crystal & symmetry & case & functional & remark & result & measured \\
\hline
HfMnIr2 & Pmmm & - & r2SCAN+rVV10 & - & density of states within about 0.4 eV of the Fermi level 0.323 states/eV per atom; largest spin moment on one atom 3.929 μB & - \\
AgHgSCl & Pmma, No. 51 & - & r²SCAN & - & hole mass (harmonic mean over directions) 1.528 m_e & - \\
Zr2Ta3Fe & R-3m, No. 166 & - & r²SCAN & - & volume 18.6 Å³ per atom & - \\
NbMo5Pt2 & P-4m2 & neutral Pt vacancy, 32-atom cell & HSE & - & density of states within about 0.4 eV of the Fermi level 0.797 states/eV per atom & - \\
CoGa2 & Fddd & (010) surface, 8.7 Å film & r²SCAN & - & density of states within about 0.2 eV of the Fermi level 0.708 states/eV per atom & - \\
Bi3TeS2 & P-3m1 & neutral S vacancy (6-fold site), 48-atom cell, from the pure elements & MS-B86bl & doubtful: it includes the strain energy of another functional's geometry & formation energy 1.71 eV & - \\
TaW2S3Se3 & Cm, No. 8 & 2D form, 3 layers & rVV10 & - & density of states within about 0.2 eV of the Fermi level 0.364 states/eV per atom & - \\
(010) Y3Sc2InN6 surface & Cmmm, No. 65 & 14.2 Å film & r²SCAN & - & surface energy 1.13 J/m² & - \\
(010) BaPd2Al5 surface & Immm, No. 71 & 11.0 Å film & r²SCAN & - & work function 3.47 eV & - \\
SnPo & F-43m & (110) surface, 5.1 Å film & mTASK & - & ionization energy 4.75 eV & - \\
MnPdTe4 & - & (010) film, about 8 Å thick ({11-20} on the underlying hexagonal axes), with Ni for the outermost Mn & r²SCAN & - & theoretical band gap 0.00 eV & - \\
WTe2 & P-6m2, No. 187 & 2D form, 1 layer & r²SCAN & - & ionization energy 4.83 eV & - \\
ordered Ga0.75Al0.25P0.75As0.25 & Pm, No. 6 & - & PET-OMAD-S (machine-learned potential) & - & shear modulus (Hill average) 40.91 GPa; Young's modulus (Hill average) 103.9 GPa; Poisson's ratio (Hill average) 0.270; Vickers hardness (empirical estimate) 6.178 GPa; longitudinal speed of sound in a polycrystal 5.672 km/s; transverse speed of sound in a polycrystal 3.186 km/s & - \\
Zr5TaC2N4 & P-6m2, No. 187 & neutral nitrogen vacancy (V_N) (6-fold site), 48-atom cell, from the pure elements & r²SCAN & - & formation energy 3.36 eV & - \\
SrZnF4 & C2/c, No. 15 & potassium-on-strontium substitution (K_Sr), 1 in 4 & RS-DDH & doubtful: the k-mesh, or the interpolation on it, may be too coarse & theoretical widest gap near the Fermi level 7.979 eV; theoretical gap between filled and empty levels 0.000 eV & - \\
Ti2Al3 & Fmmm, No. 69 & - & GGA-PBEsol & - & density of states within about 0.4 eV of the Fermi level 0.722 states/eV per atom & - \\
KO2Cl & Cmcm & - & r²SCAN & - & lattice constant a 6.149 Å; lattice constant b 6.330 Å; lattice constant c 7.337 Å & a = 6.145, b = 6.38, c = 7.375 Å (293 K, diffraction, on the paper's own axes) \\
Sc4NS & C2/m, No. 12 & - & GGA-PBEsol & - & elastic Debye temperature 453.1 K & - \\
MgY2ZrO6 & P21/c, No. 14 & neutral oxygen vacancy (V_O) (site 2 of 3), 40-atom cell & TASK & - & theoretical widest gap near the Fermi level 3.423 eV; theoretical gap between filled and empty levels 2.055 eV & - \\
KHS & Pmc21 & - & evGW0@r2SCAN & - & theoretical widest gap near the Fermi level 6.116 eV; theoretical gap between filled and empty levels 6.116 eV & - \\
Fe2AlGe & Fm-3m, No. 225 & chromium-on-iron substitution (Cr_Fe), 1 in 16 & PBEsol+DMFT & - & largest lasting moment of a d shell in the paramagnet 2.358 μB; largest instantaneous moment of a d shell 2.846 μB & - \\
PbSnSSe & Cm, No. 8 & arsenic-on-sulfur substitution (As_S) (site 1 of 2), 1 in 9 & GGA-PBEsol & doubtful & substitution energy 1.08 eV & - \\
(010) InBiTe surface & Pnma, No. 62 & 4.4 Å film & r²SCAN & - & work function 5.03 eV & - \\
Mo3As & Pm-3n, No. 223 & - & GGA-PBEsol & - & volume 14.8 Å³ per atom & - \\